DFT results

1. Ta4Ti9NaNS25 (P1), (0 0 1) slab: RPBE (remark: relaxed again to a c axis 12% longer than its try's) RPBE-calculated hydrogen adsorption energy ΔE_H* -0.12 eV, OH adsorption energy (RPBE) 1.02 eV, RPBE ΔΔE_ads (H − OH) -1.14 eV
2. RbAuO4H4 (Amm2): DFT (r2SCAN) net magnetization 0.0 Bohr magnetons per atom
3. InPt6Sb (Fm-3m): DFT (r2SCAN) formation enthalpy -0.3 eV/atom
4. Ba6SrPdSn8O24 (Amm2): r²SCANh atomic volume 14 Å^3/atom
5. ZnCo4Fe3 (I4_1/amd): DFT (r2SCAN) atomic volume 11 Å^3/atom
6. BaBiSbO6 (P312): DFT (r2SCAN) mass per unit volume 6.25 g/cc, energy relative to competing phases 4 meV per atom, E_coh 4.44 eV/atom
7. Al2LaCaSi2 (P-6m2): DFT (r2SCAN) computed band-gap energy 0.0 eV
8. Sn2V2TaC2 (R-3m): DFT-PBEsol formation enthalpy -0.4 eV/atom
9. AlMoSi (Fdd2): DFT (r2SCAN) mass per unit volume 5.89 g/cc, energy relative to competing phases 29 meV per atom, E_coh 5.02 eV/atom, total DOS at the Fermi energy 0.54 per eV per atom
10. Zr6AgAu2 (Fmmm): DFT (r2SCAN) mass per unit volume 9.14 g/cc, energy relative to competing phases 7 meV per atom, E_coh 5.21 eV/atom, total DOS at the Fermi energy 0.44 per eV per atom
11. Zr2Ag2Al (P4/mbm), (221) surface: DFT (r2SCAN) surface formation energy 1.5 J m-2
12. WV (Pm-3m), (2 1 0) slab: DFT-PBEsol surface formation energy 3.5 J m-2
13. ThOF2 (P-3c1): r²SCAN+rVV10 formation enthalpy -4.4 eV/atom; vs experimental value: ThOF2 (phase not stated): formation enthalpy -1665.2 kJ/mol (298 K)
14. HgNa6Te3 (I4/mmm): r²SCAN+rVV10 atomic volume 30 Å^3/atom
15. Ni3Th (Immm): r²SCAN+rVV10 shear modulus μ 37 GPa, Young's modulus 102 GPa
16. InCd2LiS4 (P2/m), (0 0 1) slab: DFT (r2SCAN) semilocal ionization energy 6.69 eV, electron affinity (semilocal DFT) 5.11 eV
17. Li2Cu2SiTe4 (Pnma): DFT (r2SCAN) bulk modulus K 38 GPa
18. IrTi2O6 (P4_2/mnm), neutral O-site vacancy, O-rich growth conditions: DFT (r2SCAN) defect formation enthalpy ΔHf 3.1 eV
19. Ga4Ni3 (R-3m): DFT (r2SCAN) atomic volume 13 Å^3/atom; vs experimental value: Ga4Ni3 (Ia-3d): volume 13.27 Å³/atom (diffraction)
20. Cr2Ti (P4/nmm): DFT (r2SCAN) atomic volume 14 Å^3/atom; vs experimental value: Cr2Ti (P63/mmc): volume 14.05 Å³/atom (diffraction)
21. InN (Pnnm), (2 1 1) slab: DFT (r2SCAN) surface formation energy 1.6 J m-2
22. Yb5PtSe4 (I4/m): r²SCAN+rVV10 atomic volume 24 Å^3/atom
23. La3Ge2C12 (P-3m1), nonmagnetic calculation: r²SCAN+D4 mass per unit volume 4.73 g/cc, total DOS at the Fermi energy 0.263 per eV per atom
24. Zr6Ba2N9 (P-31m), (0001) slab: DFT-PBEsol surface formation energy 0.5 J m-2